ferroelectric RbH2PO4 by r²SCAN -> total magnetic moment per atom 0.0 Bohr magnetons per atom
Bi2Si3O6(BO3)2 [I2_13, cubic] by r²SCAN -> static εr 9
Zr2Nb2MoAl [Cmcm, orthorhombic] by linear response in r2SCAN -> electron-phonon coupling constant λ (r2SCAN) 0.93
ThBeAlH [P3m1, trigonal] by r²SCAN -> theoretical density 7.05 g/cm^3, cohesive energy of the solid 4.31 eV atom⁻¹, N(EF) 0.022 per eV per atom
Na3LiBe2F8 [P21/c] by r²SCAN -> high-frequency relative permittivity 1.85, lowest optical phonon frequency 18 cm-1, ω_max(Γ) with LO–TO splitting 982 cm-1, Pekar factor 1/ε∞ − 1/ε_0 0.421
BaPt3P [P4/nmm, tetragonal] by r²SCAN -> total magnetic moment per atom 0.0 Bohr magnetons per atom
double perovskite Pb2ScSbO6 by a calculation of effective masses (r2SCAN on HSE06's structure, without spin-orbit coupling) -> mh* along the lightest direction 0.81 mₑ, mh* along the heaviest direction 0.81 mₑ, splitting between the top two valence bands at the VBM 0.08 eV, smallest splitting between the lowest and next conduction bands near the conduction band minimum 1.32 eV, minimum VB1–VB2 splitting over states near the VBM 0.00 eV
La2Mg3Al [P6_3/mmc, hexagonal] by linear response in PBEsol -> electron-phonon coupling constant λ 1.03
Li2CaGeO4 [I-42m, tetragonal] by r2SCAN, static, by perturbation theory -> powder-averaged static SHG coefficient 0.65 pm/V, maximum co-polarised NLO coefficient d in the static limit 0.89 pm/V
Sr4MgRe2O12 [R-3m] by r2SCAN, of the electrons alone, at long wavelengths -> index of refraction 2.130, birefringence magnitude 0.010
Rb7PaTa6O21 [R3] by r²SCAN -> ΔHf -2.9 eV atom⁻¹
Ag2ZnSiO4 [Pc, monoclinic] by r²SCAN -> volume 13 Å^3/atom; vs experiment: volume 12.98 Å³/atom (diffraction)
CsCl-type ScCo by r²SCAN -> theoretical density 5.58 g/cm^3, energy relative to the most stable decomposition products -78 meV atom⁻¹, cohesive energy of the solid 4.67 eV atom⁻¹, N(EF) 0.29 per eV per atom
La2Zr3O9 [P-3c1, trigonal] by r²SCAN -> theoretical energy gap 4.3 eV
TiTe [P6_3/mmc, hexagonal] by r2SCAN+rVV10, from the optical spectrum -> Drude plasma energy ħω_p 1.67 eV
Th3TlC [Pm-3m, cubic] by r²SCAN -> volume 26 Å^3/atom